First-principles data

In₄P₃Sb in Pm3̄m, #221 / GGA-PBEsol / formation energy from the elements 0.06 eV per atom
CaSe₄SnSr₂ in P2/m, #10 / GGA-PBEsol / formation energy from the elements -1.63 eV per atom
AgInTe₂ in P4̄m2, #115 / GGA-PBEsol / formation energy from the elements -0.21 eV per atom; vs lab value: AgInTe2 (I-42d): formation enthalpy = -123 kJ/mol
C₂Lu₃ in P3̄m1, #164 / r2SCAN meta-GGA / formation energy from the elements -0.56 eV per atom
Au₂MgTa in Pmmm, #47 / vdW-DF-C09 / formation energy from the elements -0.26 eV per atom
Br₃CaPZn₂ in Pm, #6 / GGA-PBEsol / formation energy from the elements -1.04 eV per atom
AuSr₂ in Pnnm, #58 / HSE06 hybrid DFT / formation energy from the elements -0.52 eV per atom
CdHgTe₄Zn₂ in P4̄m2, #115 / HSE06 hybrid DFT (remark: doubtful: it includes the strain energy of another functional's geometry) / formation energy from the elements -0.51 eV per atom
O₃Ti₅Zr in P31m, #157 / RPA@r2SCAN / formation energy from the elements -1.88 eV per atom
Au₃Zr₂ in P4/nmm, #129 / r2SCAN+SOC / formation energy from the elements -0.66 eV per atom
Ag₂AlBaSn in Imm2, #44 / PET-OMat-S (machine-learned potential) / formation energy from the elements -0.31 eV per atom
GeSe2 in Pbcn / r2SCAN meta-GGA / formation energy from the elements 0.01 eV per atom; vs lab value: GeSe2 (P21/c): formation enthalpy = -102 kJ/mol (by combustion calorimetry in fluorine)
GeTi₃ in Cmcm, #63 / PET-OMat-S (machine-learned potential) / formation energy from the elements -0.43 eV per atom
AsBi₂SbSc₄ in P2/m, #10 / HSE06 hybrid DFT / formation energy from the elements -1.09 eV per atom
BaCaCO3F2 in P63/mmc / r2SCAN meta-GGA / formation energy from the elements -3.10 eV per atom
W5Pt in Cmmm / rev-vdW-DF2 (remark: doubtful: it includes the strain energy of another functional's geometry) / formation energy from the elements 0.10 eV per atom
AsBaCu in P6̄m2, #187 / AM05 / formation energy from the elements -0.74 eV per atom
Ag₂BaSeTe in P3m1, #156 / r2SCAN meta-GGA / formation energy from the elements -0.96 eV per atom
AuClCs₄I₂ in P2/m, #10 / PBEsol+D3 / formation energy from the elements -1.58 eV per atom
V3Co2Ir in C2/m / PET-OMat-S (machine-learned potential) / formation energy from the elements -0.26 eV per atom
BaS₂Se₂Tl₂ in Cccm, #66 / LAK (remark: doubtful: it includes the strain energy of another functional's geometry) / formation energy from the elements -0.85 eV per atom
AgAlCaZn₂ in Imm2, #44 / GGA-PBEsol / formation energy from the elements -0.23 eV per atom
HgK₂Te₂ in I4/mmm, #139 / HSE06 hybrid DFT / formation energy from the elements -0.85 eV per atom
Al₃Sc₂Zn in R3̄m, #166 / HSE06 hybrid DFT (remark: doubtful: it includes the strain energy of another functional's geometry) / formation energy from the elements -0.50 eV per atom
RhSr₂ in Fm3̄m, #225 / optPBE-vdW / formation energy from the elements -0.20 eV per atom
LiNaGeF6 in P312 / HSE06 hybrid DFT / formation energy from the elements -2.85 eV per atom
Mg₂S₃SeZn₂ in P3m1, #156 / r2SCAN meta-GGA / formation energy from the elements -1.28 eV per atom
AgCl₃ in R3̄m, #166 / r2SCAN meta-GGA / formation energy from the elements -0.33 eV per atom
NaRbBi2Te4 in C2 / PBEsol+D3(BJ) / formation energy from the elements -0.43 eV per atom
Co₄PtTi in F4̄3m, #216 / SevenNet-l3i5 (machine-learned potential) / formation energy from the elements -0.30 eV per atom
Na₂SbSe₄Y in P2/m, #10 / DFT-LDA / formation energy from the elements -1.19 eV per atom
AlGe2Sb in I-42d / GGA-PBEsol / formation energy from the elements 0.07 eV per atom